Simulation summary

According to r2SCAN, CoIrH6 (space group R-3) (no spin) has an atomic volume of 6.3 Å³ per atom.

According to r²SCAN+rVV10, SrMg5Sb4 (space group P-3m1) has an atomic volume of 27.9 Å³ per atom.

At the PBEsol level, Ba3Ga3Si2AsO14 (space group P321) shows an atomic volume of 13.5 Å³ per atom.

According to r²SCAN+U, Ni2ScSbO6 (space group R3) has an atomic volume of 10.9 Å³ per atom.

According to r²SCAN+rVV10, Zr2PTe2 (space group R-3m) has an atomic volume of 25.2 Å³ per atom.

According to r2SCAN, rock-salt ScS has an atomic volume of 17.7 Å³ per atom. Experimentally, it has a volume of 17.23 Å³/atom (diffraction).

At the r2SCAN level, Li2BaGeO4 (space group P3_121) shows an atomic volume of 13.1 Å³ per atom.

According to r²SCAN+rVV10, ordered BaHg0.5Cd0.5Te2 (space group P2_1/m) has an atomic volume of 36.5 Å³ per atom.